{"compound": "rhombohedral InGaNAs", "space_group": "R3m", "system": "C_N, 14.3% C substitution", "method": "LDA", "density of states within about 0.4 eV of the Fermi level [states/eV per atom]": 0.253}
{"compound": "trigonal In₃SbBi₂", "space_group": "P3m1", "system": "V_Bi× (site 1 of 2), 24-site supercell", "method": "PW91", "density of states within about 0.4 eV of the Fermi level [states/eV per atom]": 0.279}
{"compound": "SrCa3", "space_group": "Pm-3m", "method": "PBE", "density of states within about 0.4 eV of the Fermi level [states/eV per atom]": 1.211, "shear modulus (Hill average) [GPa]": 7.67, "Young's modulus (Hill average) [GPa]": 19.76, "energy of mixing from Sr and Ca in the Fm-3m structure [meV/atom]": 14.22, "Poisson's ratio (Hill average)": 0.287, "longitudinal speed of sound in a polycrystal [km/s]": 3.669}
{"compound": "tantalum carbide", "system": "slab cut parallel to the (112̄0) plane, thickness ≈ 8 Å, V substituted for the outermost Ta", "method": "PBEsol", "work function [eV]": 4.1}
{"compound": "tetragonal TiHfCN(110) slab", "space_group": "P4/mmm", "system": "t_film = 8.9 Å", "method": "r2SCAN", "computed band gap [eV]": 0.0}
{"compound": "tetragonal tin tungstate", "space_group": "I4₁md", "system": "V_Sn×, 24-site supercell", "method": "LAK", "density of states within about 0.4 eV of the Fermi level [states/eV per atom]": 0.343}
{"compound": "antifluorite potassium oxide(110) slab", "system": "t_film = 9.0 Å", "method": "PBE+D3(BJ)", "ionization energy [eV]": 2.5}
{"compound": "monoclinic Sn₃S₂Se₄", "space_group": "Cm", "system": "nanosheet, 2 ML", "method": "PBE+D3(BJ)", "cleavage energy [J/m2]": 0.4}
{"compound": "orthorhombic W₂MoSi₆", "space_group": "Fmmm", "method": "WC", "density of states within about 0.4 eV of the Fermi level [states/eV per atom]": 0.130}
{"compound": "millerite (nickel(II) sulfide)", "system": "(112̄0) surface, t_film = 14.1 Å", "method": "PBEsol", "density of states within about 0.2 eV of the Fermi level [states/eV per atom]": 0.421}
{"compound": "gamma-aluminum hydride", "method": "SCAN", "remark": "doubtful: it includes the strain energy of another functional's geometry", "energy of formation [eV/atom]": -0.1, "observed": "formation enthalpy = -7.1 kJ/mol (powder, DSC)"}
{"compound": "tetragonal Pb₃ZrTi₂O₉", "space_group": "P4mm", "system": "V_Ti× (site 2 of 2), 30-site supercell", "method": "PBE", "remark": "doubtful: the moment doesn't fit the electron count, so bands are partly filled on this k-mesh", "computed widest gap near the Fermi level [eV]": 0.355, "computed gap between filled and empty levels [eV]": 0.000}
{"compound": "rhombohedral BaHfSbBi", "space_group": "R3m", "system": "Ba_Hf×, 28-site supercell", "method": "PBE", "mean outward shift of the defect site's first shell of neighbours [Å]": 0.343, "largest shift of a host atom [Å]": 0.371}
{"compound": "rhombohedral Sb₂Se₂Te", "space_group": "R3̄m", "method": "HSE03", "computed smallest direct gap [eV]": 0.315}
{"compound": "orthorhombic HfPtGe₂(100) slab", "space_group": "Pmn2₁", "system": "t_film = 7.6 Å", "method": "PBE", "remark": "doubtful: it includes the strain energy of another functional's geometry", "surface energy [J/m2]": 1.3}
{"compound": "trigonal Ti₂CrN₃", "space_group": "P3̄m1", "system": "Sn_Cr, 1 of 4 replaced", "method": "r2SCAN", "density of states within about 0.4 eV of the Fermi level [states/eV per atom]": 0.335, "spin polarisation near the Fermi level [%]": 0.33, "net spin moment of the cell [μB]": 7.875, "largest spin moment on one atom [μB]": 2.669}